compound  symmetry  case  theory  remark  result  experimental value
Ni3Sb2Sn2  C2/m, #12  -  MACE-MPA-0 (machine-learned potential)  -  cell volume per atom 18.5 A^3/atom  -
CaMnSe3  I4/m  -  PBE  not the ground state  net spin moment 0.00 μB/atom  -
KYSn2O6  P4/mmm  -  MACE-MPA-0 (machine-learned potential)  -  C44 78.46 GPa; Poisson's ratio νH in the Hill approximation 0.259; longitudinal sound velocity vl (polycrystalline) 6.886 km s⁻¹; aggregate shear-wave velocity VS 3.925 km s⁻¹; Debye temperature (elastic) 546.0 K  -
RuCo3Si8  R-3m  at 8 GPa  GFN1-xTB (tight binding)  -  cell volume per atom 13.8 A^3/atom  -
BT2  C2/m, #12  (001) biaxial strain, ε = +1.5%  PBE  -  unit cell dimension a 17.29 angstrom; cell length b 3.964 angstrom; c lattice constant 9.490 angstrom; theoretical density 4.928 g/cc; mean nearest-neighbour (NN) spacing 1.997 angstrom; minimum first-shell distance around O 1.735 angstrom  unstrained BaTi2O5 (monoclinic, C2): density 5.2 g/cm³ (single crystal)
Ge2SSe  Pmn21  +3.6% shear strain between [100] and [001]  HSE06@PBE  -  computed minimum direct band gap 1.692 eV  unstrained Ge2SSe (alloy, Pnma): smallest direct gap 1.38 eV (polarised absorption and photoreflectance)
lithium scandium oxide  P3m1, #156  in the LiAlO2 lattice  PBE  -  mean nearest-neighbour (NN) spacing 1.850 angstrom; average distance from the Sc site to its 4 nearest neighbors 1.914 angstrom  -
Bi2Se4Sn  Cccm, #66  -  GFN1-xTB (tight binding)  -  aggregate shear-wave velocity VS 2.143 km s⁻¹; Debye temperature (elastic) 242.2 K  -
BaHfO6Ti2  R32, #155  -  PBEsol  -  near-Fermi-level density of states (DOS, window half-width ≈ 0.2 eV) 0.413 states/eV per atom; spin polarization around the Fermi energy 36.33 %; largest on-site spin moment 0.580 μB  -
B3InN4  Pmm2, #25  -  PBE+D3(BJ)  -  ΔEf -0.09 eV/atom  -
2H-WSe2  P63/mmc  -  GW (G0W0 from LDA)  doubtful  computed electronic band gap 2.20 eV  band gap 1.16 eV (single crystal, indirect, photocurrent spectroscopy)
Al3CoCu3  Imm2, #44  (100) biaxial strain, ε = +1.5%  PBEsol  -  cell volume per atom 12.5 A^3/atom  -